Simulation summary

We ran r2SCAN+rVV10 on K4HCl2 (R-3m) and found that its formation enthalpy is -1.36 eV per atom. When RuTe$_{2}$Zr$_{6}$ (P-62m) is calculated with r2SCAN meta-GGA, the formation enthalpy is -0.66 eV per atom. We ran r2SCAN+rVV10 on Bi$_{5}$Hg$_{2}$Li$_{5}$ (I4mm) and found that its formation enthalpy is -0.32 eV per atom. We ran r2SCAN meta-GGA on In$_{2}$PdYb (Cmcm) and found that its formation enthalpy is -0.73 eV per atom. When Cl$_{9}$PSe (Ima2) is calculated with r2SCAN+D4, the formation enthalpy is -0.68 eV per atom. When IOsTh (P-3m1) is calculated with r2SCAN meta-GGA, the formation enthalpy is -0.85 eV per atom. We ran r2SCAN meta-GGA on OsSc$_{2}$ (I4/mmm) and found that its formation enthalpy is -0.44 eV per atom. We ran r2SCAN meta-GGA on HoAs (Fm-3m) and found that its formation enthalpy is -1.81 eV per atom. Experimentally, HoAs (Fm-3m) has a formation enthalpy of -72 kcal/mol (298 K). We ran r2SCAN meta-GGA on Al$_{4}$CS$_{4}$ (Cmc2$_{1}$) and found that its formation enthalpy is -0.93 eV per atom. When demicheleite-(Cl) (BiSCl) (Pnma) is calculated with r2SCAN+rVV10, the formation enthalpy is -0.83 eV per atom. Experiment gives BiSCl (Pnma) a formation enthalpy of -207.5 kJ/mol, or -0.7169 eV/atom (powder, 298 K, decomposition pressure measurements). We ran HSE06 hybrid DFT on NaPZn (P4/nmm) and found that its formation enthalpy is -0.49 eV per atom. We ran r2SCAN meta-GGA on CMg$_{2}$N$_{4}$Sn (P-3m1) and found that its formation enthalpy is -0.59 eV per atom. When BrCs$_{2}$GeI$_{3}$ (Cmc2$_{1}$) is calculated with r2SCAN+rVV10, the formation enthalpy is -1.25 eV per atom. We ran r2SCAN+rVV10 on Cs$_{3}$Tl$_{5}$ (C2/c) and found that its formation enthalpy is -0.16 eV per atom. When Ca4IrN3 (C2/m) is calculated with r2SCAN+rVV10, the formation enthalpy is -0.89 eV per atom. When GaLa$_{3}$ (Cmcm) is calculated with r2SCAN meta-GGA, the formation enthalpy is -0.34 eV per atom. We ran r2SCAN meta-GGA on fluorite-type Al$_{2}$Au and found that its formation enthalpy is -0.48 eV per atom. In the lab, it shows a formation enthalpy of -30.2 kcal/mol (298 K). We ran r2SCAN meta-GGA on CdGa$_{2}$O$_{4}$ (Cmcm) and found that its formation enthalpy is -1.79 eV per atom. In the lab, CdGa2O4 (cubic) shows a formation enthalpy of -1355.6 kJ/mol (298 K). When Zn2In(BO3)I2 (R3) is calculated with r2SCAN meta-GGA, the formation enthalpy is -1.52 eV per atom. When CsRh3PbS2 (R-3m) is calculated with r2SCAN meta-GGA, the formation enthalpy is -0.46 eV per atom. We ran r2SCAN+rVV10 on HgNa$_{2}$Sb$_{2}$Sr (P2$_{1}$/m) and found that its formation enthalpy is -0.70 eV per atom. When BrCrS$_{4}$Sb$_{2}$ (C2/m) is calculated with r2SCAN+rVV10, the formation enthalpy is -0.61 eV per atom. When monoclinic NiSe$_{5}$Ta$_{2}$ is calculated with r2SCAN+rVV10, the formation enthalpy is -0.83 eV per atom. When TiOCl (Pmmn) is calculated with rev-vdW-DF2, the formation enthalpy is -2.50 eV per atom. When it is measured, the formation enthalpy is -180 kcal/mol, or -2.6 eV/atom (298 K). When LaTe$_{2}$Tl (R-3m) is calculated with r2SCAN+rVV10, the formation enthalpy is -1.32 eV per atom. We ran r2SCAN+rVV10 on Cl$_{6}$ILi (R-3) and found that its formation enthalpy is -0.71 eV per atom. We ran r2SCAN+rVV10 on HRhV$_{3}$ (Pm-3m) and found that its formation enthalpy is -0.19 eV per atom. We ran r2SCAN meta-GGA on GaO (Imm2) and found that its formation enthalpy is -1.73 eV per atom. When GeTeTi (P4/nmm) is calculated with DFT (PBEsol), the formation enthalpy is -0.64 eV per atom. We ran r2SCAN meta-GGA on CaCu (Cmcm) and found that its formation enthalpy is -0.11 eV per atom. When CuGaGe$_{2}$P$_{4}$ (Pc) is calculated with r2SCAN meta-GGA, the formation enthalpy is -0.24 eV per atom. We ran r2SCAN+rVV10 on Cu$_{2}$Ir$_{3}$Pt$_{4}$ (I4/mmm) and found that its formation enthalpy is -0.06 eV per atom.